{"compound": "monoclinic SrAl2O4", "method": "HSE06+D3", "energy of formation [eV per atom]": -3.22, "experimental value": "formation enthalpy = -554.98 kcal/mol (298 K)"}
{"compound": "lithium tin arsenide (LiSn2As2)", "space_group": "R-3m", "method": "BLYP", "energy of formation [eV per atom]": -0.21}
{"compound": "tetragonal AgInS2", "method": "r²SCAN+rVV10", "energy of formation [eV per atom]": -0.55}
{"compound": "sursassite Mn2Al3Si3O11(OH)3", "method": "optB86b-vdW", "energy of formation [eV per atom]": -2.46}
{"compound": "B1 AgF", "method": "r2SCAN", "energy of formation [eV per atom]": -1.14, "experimental value": "formation enthalpy = -1.05 eV/atom (NaCl type, 298 K)"}
{"compound": "CsGdHgSe3", "space_group": "Cmcm", "method": "r2SCAN", "energy of formation [eV per atom]": -1.43}
{"compound": "inverse Heusler Fe2CoSi", "space_group": "F-43m", "method": "HSEsol", "energy of formation [eV per atom]": -0.26}
{"compound": "tetragonal AgInSe2", "method": "HSE06+D3", "energy of formation [eV per atom]": -0.48, "experimental value": "formation enthalpy = -241.8 kJ/mol"}
{"compound": "MnP-type IrSi", "space_group": "Pnma", "method": "SCAN", "energy of formation [eV per atom]": -0.77, "experimental value": "formation enthalpy = -134 kJ/mol (298 K)"}
{"compound": "Na6Si3OS8", "space_group": "P2_1/c", "method": "revTPSS", "energy of formation [eV per atom]": -1.26}
{"compound": "gamma-Ag2WO4", "space_group": "Fd-3m", "method": "rev-vdW-DF2", "energy of formation [eV per atom]": -1.31, "experimental value": "Ag2WO4 (phase not stated): formation enthalpy = -221.2 kcal/mol (298 K)"}
{"compound": "OsTe2", "space_group": "Pa-3", "method": "r²SCAN, corrected for spin-orbit coupling", "energy of formation [eV per atom]": -0.11}
{"compound": "orthorhombic BaI2", "method": "PET-MAD (a learned potential that was trained on r²SCAN), at its own relaxed structure and not DFT's", "energy of formation [eV per atom]": -2.12, "experimental value": "formation enthalpy = -144 kcal/mol (PbCl2 type, 298 K)"}
{"compound": "LaCuOSe", "space_group": "P4/nmm", "method": "revPBE+D3", "energy of formation [eV per atom]": -2.00}
{"compound": "tetragonal Nb5Ge3", "method": "RPBE", "energy of formation [eV per atom]": -0.47}
{"compound": "Cd4As2Br3", "space_group": "Pa-3", "method": "r²SCAN+D4", "energy of formation [eV per atom]": -0.63}
{"compound": "osmium germanide (OsGe2)", "space_group": "C2/m", "method": "MACE-MPA-0 (a learned potential that was trained on PBE), at its own relaxed structure and not DFT's", "energy of formation [eV per atom]": -0.09}
{"compound": "gold chloride (AuCl3)", "space_group": "P2_1/c", "method": "PET-MAD (a learned potential that was trained on r²SCAN), at its own relaxed structure and not DFT's", "energy of formation [eV per atom]": -0.40, "experimental value": "formation enthalpy = -118 kJ/mol (monoclinic, 298.15 K)"}
{"compound": "D03 Fe3Ga", "method": "PBE+D3", "energy of formation [eV per atom]": -0.12}
{"compound": "delafossite AgInO2", "space_group": "R-3m", "method": "r²SCAN+D3", "energy of formation [eV per atom]": -1.25}
{"compound": "perovskite CsCaCl3", "method": "HSE06", "energy of formation [eV per atom]": -2.45}
{"compound": "B2 YMg", "space_group": "Pm-3m", "method": "r²SCAN0", "energy of formation [eV per atom]": -0.10, "experimental value": "formation enthalpy = -25.2 kJ/mol (powder)"}
{"compound": "Ru2TiSi", "space_group": "Fm-3m", "method": "r²SCAN+D4", "energy of formation [eV per atom]": -0.99}
{"compound": "alpha-VIr", "space_group": "Cmmm", "method": "optB86b-vdW", "energy of formation [eV per atom]": -0.54}